{"formula": "orthorhombic NiIr3Ge2Si2", "sg": "#42", "xc": "DFT (r2SCAN)", "remark": "doubtful: the cell and its end members may not have kept one structure", "Ni2GeSi–Ir2GeSi mixing energy (Pmm2 endmembers as reference) [meV atom⁻¹]": 3.357}
{"formula": "cubic ordered Si0.125Ge0.875", "sg": "#215", "xc": "GFN1-xTB (tight binding)", "V/N [Å³ per atom]": 24.0}
{"formula": "rhombohedral K4HgP2", "sg": "#166", "case": "(11-20) surface plane, 14.0 Å slab", "xc": "DFT (PBE)", "conduction band minimum below the vacuum level [eV]": 2.21}
{"formula": "cubic Si7C", "sg": "#215", "case": "P substitutional on Si (PSi) (next to 1 C), site fraction 1/28", "xc": "PBE+D3(BJ)", "DOS within ~0.4 eV of E_F [states/eV per atom]": 0.125}
{"formula": "WSi2", "case": "(110) film, about 9 Å thick, with Ta for the outermost W", "xc": "DFT (PBEsol)", "workfunction [eV]": 3.94}
{"formula": "spinel sodium tungstate", "xc": "DFT (r2SCAN)", "mean electronic dielectric constant ε_∞": 2.733, "orientationally averaged refractive index in the long-wavelength limit": 1.653, "linear birefringence (e-ray index minus o-ray index)": 0.000, "measured": "refractive index 1.679 (powder, at 589 nm, grain immersion)"}
{"formula": "D022 titanium trialuminide", "case": "(100) surface plane, 7.6 Å slab", "xc": "DFT (PBE)", "DOS within ~0.2 eV of E_F [states/eV per atom]": 0.719}
{"formula": "tetragonal ordered Cd0.25Hg0.5Zn0.25Te", "sg": "#82", "case": "Bi substitutional on Cd (BiCd), site fraction 1/4", "xc": "DFT (PBEsol)", "lattice constant a [Å]": 6.442, "cell parameter along the c axis [Å]": 12.89, "average distance from the impurity site to the 4 nearest atoms [Å]": 3.024, "relative variation of the volume per atom [%]": 2.535}
{"formula": "tetragonal zinc selenide", "sg": "#129", "case": "atomically thin sheet, 1-layer-thick film", "xc": "PBE+D3", "calculated electronic band gap [eV]": 2.38, "measured": "bulk ZnSe (F-43m): band gap 2.69 eV"}
{"formula": "orthorhombic germanium disulfide", "sg": "#72", "xc": "PBE+D3(BJ)", "calculated electronic band gap [eV]": 1.70, "measured": "GeS2 (amorphous): optical gap 3.2 eV (298 K, approximate)"}
{"formula": "HfTi2N3", "sg": "P-3m1", "case": "neutral N vacancy (next to 6 Ti), 24-atom cell", "xc": "DFT-LDA", "DOS within ~0.4 eV of E_F [states/eV per atom]": 0.416}
{"formula": "tetragonal LaB5C", "sg": "#99", "case": "neutral C vacancy defect (VC), 56-atom supercell", "xc": "DFT (r2SCAN)", "DOS within ~0.4 eV of E_F [states/eV per atom]": 0.179}
{"formula": "hexagonal cobalt(II) telluride", "sg": "#194", "case": "(10-10) surface plane, 6.7 Å slab", "xc": "DFT (PBEsol)", "DOS within ~0.2 eV of E_F [states/eV per atom]": 0.915}
{"formula": "monoclinic Cd2Hg3ZnTe6", "sg": "#8", "case": "(010) surface plane, 20.2 Å slab", "xc": "DFT (r2SCAN)", "conduction band minimum below the vacuum level [eV]": 4.11}
{"formula": "Al3PAs2", "sg": "Imm2", "xc": "WC", "calculated maximum bandgap in the neighbourhood of the Fermi energy [eV]": 1.307, "calculated energy of the lowest unoccupied state relative to the highest occupied state [eV]": 1.307}
{"formula": "LuNbS6", "sg": "Pm", "xc": "PBE+D3(BJ)", "V/N [Å³ per atom]": 19.6}
{"formula": "monoclinic ordered Ba0.5Sr0.5TiO3", "sg": "#6", "case": "neutral Ti vacancy defect (VTi), 30-atom cell, chemical potentials of the pure elements", "xc": "MACE-MPA-0 (machine-learned potential)", "formation energy E_f [eV]": 13.85}
{"formula": "1T-platinum diselenide", "sg": "#164", "xc": "SCAN", "calculated electronic band gap [eV]": 0.00, "measured": "PtSe2 (1T, P-3m1): band gap 0.62 eV (film, bilayer, scanning tunneling spectroscopy)"}
{"formula": "rhombohedral WTeO6", "sg": "#148", "case": "Ta substitutional on Te (TaTe), +1% biaxial strain in the (0001) plane (indexed on the ordered cell), 1 in 4", "xc": "DFT-LDA", "remark": "doubtful: the moment doesn't fit the electron count, so bands are partly filled on this k-mesh", "net magnetic moment of the simulation cell (spin only) [μB]": 0.735, "highest spin moment of any atom [μB]": 0.027}
{"formula": "Na6O2BrCl", "sg": "Fm-3m", "case": "neutral Na vacancy, 40-atom cell, from the pure elements", "xc": "SevenNet-0 (machine-learned potential)", "formation energy E_f [eV]": 2.16}
{"formula": "trigonal ordered AlP0.5Sb0.5", "sg": "#156", "case": "(11-20) surface plane, 12.3 Å slab", "xc": "DFT (PBEsol)", "surface formation energy [J m-2]": 0.51}
{"formula": "rhombohedral PdPtSTe", "sg": "#160", "case": "atomically thin sheet, layer count 2", "xc": "DFT-LDA", "remark": "doubtful", "workfunction [eV]": 5.78}
{"formula": "monoclinic Zr2CoP", "sg": "#11", "case": "(010) surface plane, 3.6 Å slab", "xc": "DFT (PBE)", "surface formation energy [J m-2]": 1.93}
{"formula": "monoclinic HfGeZrTiO8", "sg": "#6", "xc": "MACE-MPA-0 (machine-learned potential)", "remark": "doubtful: the cell and its end members may not have kept one structure", "Hf2ZrTiO8–Ge2ZrTiO8 mixing energy (P2/m endmembers as reference) [meV atom⁻¹]": 9.524}
{"formula": "β-Mn2V2O7", "sg": "C2/m", "case": "neutral O vacancy (2-fold site), 33-atom cell", "xc": "hybrid DFT (HSE06)", "remark": "not the ground state", "calculated maximum bandgap in the neighbourhood of the Fermi energy [eV]": 1.325, "calculated energy of the lowest unoccupied state relative to the highest occupied state [eV]": 1.325, "net magnetic moment of the simulation cell (spin only) [μB]": 32, "highest spin moment of any atom [μB]": 4.030, "measured": "undoped Mn2V2O7 (beta, monoclinic thortveitite-like, C2/m): band gap 1.75 eV (powder, UV-vis diffuse reflectance)"}
{"formula": "monoclinic Sc3InGa2N6", "sg": "#8", "case": "Pb substitutional on In (PbIn), site fraction 1/4", "xc": "DFT-LDA", "remark": "doubtful: it includes the strain energy of another functional's geometry", "energy of substitution [eV]": 2.58}
{"formula": "AgAl", "sg": "P-6m2", "case": "(11-20) surface, 8.8 Å film", "xc": "DFT (PBE)", "remark": "doubtful", "DOS within ~0.2 eV of E_F [states/eV per atom]": 0.419}
{"formula": "platinum", "xc": "DFT (PBEsol)", "DOS within ~0.2 eV of E_F [states/eV per atom]": 1.897, "mean Fermi velocity ⟨v_F⟩ [10⁵ m/s]": 4.117}
{"formula": "pyrite-type ruthenium dioxide", "case": "(110) surface plane, 3.4 Å slab", "xc": "DFT (PBEsol)", "surface formation energy [J m-2]": 1.62}
{"formula": "tungsten disulfide", "case": "neutral S vacancy defect (VS) in a sheet, 36-atom supercell", "xc": "DFT (PBE)", "ionization energy [eV]": 5.67}
{"formula": "Sn3SiGe2", "sg": "Imm2", "xc": "PET-OMAD-S (machine-learned potential)", "K_0 [GPa]": 52}
{"formula": "HfS2", "case": "neutral Hf vacancy in a sheet, 36-atom cell", "xc": "DFT (PBE)", "geometric thickness (center to center of the outermost atoms) [Å]": 2.915, "avg. 1NN radial relaxation around the defect (+ outward, − inward) [Å]": -0.039, "greatest distance moved by any host atom [Å]": 0.076}